First-principles data

PBE gives VMo2C3 in #187 (fixed TaMo2C3 cell) a net magnetic moment μ of 0.1 μB/atom.

PW91 predicts that Zn3Bi2 in #224 has a calculated band gap of 0.0 eV.

PBE+D3(BJ) predicts that InAlPCl in #160 has a ΔH_f of -0.5 eV atom⁻¹.

SevenNet-0 (machine-learned potential) gives hcp Ni in P63/mmc a softest optical mode frequency at q = 0 (negative if unstable) of 140.8 cm⁻¹.

r²SCAN gives ordered In0.2Ga0.8P0.8Sb0.2 in #160 (-0.5% uniaxial deformation along [0001]) a volume of 23 Å³ per atom.

PBEsol gives MgSnO3 in C2/m a cell parameter a of 12.68 Å, a b-axis lattice constant of 3.227 Å, a length of lattice vector c of 6.244 Å, a density ρ of 5.150 g/cm³, an avg. NN distance r_NN of 1.964 Å and a lattice angle β of the conventional cell of 105.4 deg.

MACE-MPA-0 (machine-learned potential) gives Cd5ZnO6 in #38 a volume of 15 Å³ per atom.

PBE+U gives GeZrO4 in #115 a volume of 11 Å³ per atom. As measured, GeZrO4 (I41/a) has a volume of 10.41 Å³/atom (diffraction).

LAK predicts that ordered In0.4Al0.6P0.4As0.6 in #160 has a directional harmonic mean hole mass ⟨1/m_h*⟩⁻¹ of 0.320 m₀.

r²SCAN gives InGaO3 in #8 (-1% uniaxial deformation along [010]) a m_e* of 0.21 m₀.

optB88-vdW predicts that YGaN2 in #166 (remark: without LO-TO splitting) has a highest phonon wavenumber at q = 0 (without LO–TO splitting) of 572 cm⁻¹.

SevenNet-l3i5 (machine-learned potential) gives PbCdSb4O12 in #162 a softest optical mode frequency at q = 0 (negative if unstable) of 57.97 cm⁻¹.

PBEsol gives ScHfIr4 in #216 (fixed ScHfCo4 cell) an avg. NN distance r_NN of 2.526 Å and a mean distance between the iridium site and the 6 closest atoms of 2.391 Å.

MACE-MPA-0 (machine-learned potential) predicts that Ca2OsH6 in Fm-3m (+2% biaxial strain in the (110) plane) has a volume of 11 Å³ per atom.

r²SCAN predicts that ordered Hf0.25Zr0.75O2 in #1 has a calculated band gap of 4.2 eV.

PBEsol predicts that ZrNb5N6 in #155 (pressurized to 3 GPa) has an electronic DOS in a window of about ±0.4 eV centered on the Fermi energy of 0.278 states/eV per atom.

AM05 gives CaAl2 in #139 (fixed CaCd2 cell) a calculated band gap of 0.0 eV.

BLYP gives 51R-SiC in R3m a calculated lowest direct band-gap energy E_dir of 3.382 eV. As measured, SiC (cubic, F-43m) has a smallest direct gap of 6.0 eV (300 K).

r²SCAN gives TlGaSeTe in #99 a density ρ of 7.196 g/cm³, an avg. NN distance r_NN of 3.069 Å, a cell parameter a of 3.493 Å, a length of lattice vector c of 9.092 Å and a mean distance between the thallium site and the 13 closest atoms of 3.565 Å.

r²SCAN predicts that Ni3Si in #221 (pressurized to 5 GPa) has a mean magnitude of the group velocity on the Fermi surface of 1.748 10⁵ m/s.

GLLB-SC gives ordered Sc0.5Al0.5N in #156 a calculated band gap of 5.6 eV.

PBEsol gives MgCd3Zn2O6 in P3m1 a cell parameter a of 3.402 Å, a length of lattice vector c of 16.75 Å, a density ρ of 5.819 g/cm³ and an avg. NN distance r_NN of 2.048 Å.

LDA (VWN) gives HfSeS in #164 ((0001) in-plane biaxial strain of +1.5%) (remark: doubtful: the gap is so narrow that the bands may be inverted) a directional harmonic mean hole mass ⟨1/m_h*⟩⁻¹ of 0.251 m₀.

PBEsol gives ordered Ge0.25Si0.75O2 in #5 ((100) in-plane biaxial strain of -2.4%) a cell parameter a of 7.125 Å, a b-axis lattice constant of 6.939 Å, a length of lattice vector c of 6.842 Å, a density ρ of 2.797 g/cm³, an avg. NN distance r_NN of 1.634 Å and a shortest Ge–neighbor distance in the first coordination shell of 1.741 Å.